Computed values

Formula & Space group & System & Theory & Remark & Result & measured \\
\hline
trigonal ordered GaTe$_{0.25}$Se$_{0.25}$S$_{0.5}$ & P3m1 & +1% (0001) biaxial strain & DFT-LDA & - & mean atomic volume 23.7 Å³ per atom & - \\
SnCSi2O8 & Pmmm & - & DFT (PBEsol) & - & mean atomic volume 8.9 Å³ per atom & - \\
GaAlNP & R3m & - & r2SCAN meta-GGA & - & heat of formation -0.60 eV/atom & - \\
orthorhombic Pt$_{4}$Pd$_{2}$GeSi$_{2}$ & Immm & - & DFT (PBE) & doubtful: it includes the strain energy of another functional's geometry & heat of formation -0.60 eV/atom & - \\
monoclinic BaSb$_{2}$ & C2/m & - & r2SCAN meta-GGA & doubtful: it includes the strain energy of another functional's geometry & E − E(P21/m) 87.86 meV per atom & - \\
trigonal ordered AlSe$_{0.5}$S$_{0.5}$ & P$\bar{3}$m1 & ordered, space group P3m1, 0% unlike pairs & r²SCAN+D4 & doubtful: it includes the strain energy of another functional's geometry & energy difference ΔE with respect to the P$\bar{6}$m2 arrangement having 33% dissimilar-atom pairs -0.078 meV per atom & - \\
monoclinic Sn$_{3}$Ge$_{4}$Te$_{7}$ & C2/m & -1.5% (010) biaxial strain & r2SCAN meta-GGA & - & maximum distance from Ge to its first-shell neighbors 3.025 Å; lattice strain perpendicular to the (010) planes 0.768 % & - \\
AuHO$_{2}$ & - & freestanding sheet, -1.5% uniaxial strain along the shortest lattice vector & PBE0@PBE & doubtful & electron affinity χ 4.11 eV & - \\
CdF$_{2}$ & - & freestanding sheet & DFT (PBE) & without LO-TO splitting & highest phonon wavenumber at q = 0 (without LO–TO splitting) 306 cm^-1 & - \\
orthorhombic ordered W$_{0.5}$Mo$_{0.5}$N & Pnnm & +0.8% (001) biaxial strain & DFT (PBE) & - & density of states N(E) averaged over approximately E$_{F}$ ± 0.2 eV 0.457 states/eV per atom; average in-plane stress (tensile positive) 5.619 GPa & - \\
trigonal S & P3$_{1}$21 & - & PET-OMat-S (machine-learned potential) & - & mean atomic volume 34.5 Å³ per atom & S (Fddd): volume 25.32 Å³/atom (diffraction) \\
rhombohedral ordered Mg$_{0.5}$Cd$_{0.5}$Te & R3m & -0.75% (0001) biaxial strain & DFT (PBEsol) & doubtful & static dielectric constant ε$_{0}$ 9.5 & - \\
orthorhombic ordered W$_{0.25}$Mo$_{0.75}$S$_{2}$ & Imm2 & -1% (010) biaxial strain & PBE+D3(BJ) & - & strain energy 3.413 meV per atom; average in-plane stress (tensile positive) -2.976 GPa & - \\
alpha-NiS & P63/mmc & - & optB88-vdW & - & heat of formation -0.43 eV/atom & formation enthalpy -92.8 kJ/mol, or -0.481 eV/atom (NiAs type, 298 K) \\
KI & - & freestanding sheet, at the lattice parameters of TlI & DFT (PBE) & - & ionisation energy 5.79 eV & - \\
trigonal Tl$_{2}$LiInCl$_{6}$ & P$\bar{3}$m1 & - & GLLB-SC & - & theoretical band-gap energy 6.05 eV & - \\
tetragonal SnO & - & uniaxial strain ∥ [001]: +0.8% & DFT-LDA & - & lowest q = 0 optical phonon frequency ν$_{opt}$ (minus sign if imaginary) 115.0 cm^-1 & - \\
alpha-Ta2C & P-3m1 & at 5 GPa & DFT (PBEsol) & - & density of states N(E) averaged over approximately E$_{F}$ ± 0.2 eV 0.235 states/eV per atom & - \\
PbSnSTe & Pmm2 & - & WC & - & theoretical band-gap energy 0.00 eV & - \\
trigonal PtMoTe$_{4}$ & P$\bar{3}$m1 & - & optB88-vdW & - & mean atomic volume 27.7 Å³ per atom & - \\
orthorhombic Ni$_{4}$ZnO$_{5}$ & Immm & +3% (001) biaxial strain & SevenNet-0 (machine-learned potential) & - & mean atomic volume 9.9 Å³ per atom & - \\
tetragonal RuMg & P4/mmm & - & DFT (PBEsol) & doubtful: the cell is unstable against strain in DFT & C11 160.8 GPa; C12 180.2 GPa; C13 96.66 GPa; C33 211.1 GPa; C44 67.47 GPa & - \\
Mg2ZnO3 & P-3m1 & -1% biaxial strain in the (0001) plane & PET-OMat-S (machine-learned potential) & - & lowest q = 0 optical phonon frequency ν$_{opt}$ (minus sign if imaginary) 134.6 cm^-1 & - \\
SnGe & Imm2 & +3.6% uniaxial strain along [010] & GFN1-xTB (tight binding) & - & strain energy 6.418 meV per atom; uniaxial stress (+ tensile, − compressive) 1.978 GPa & - \\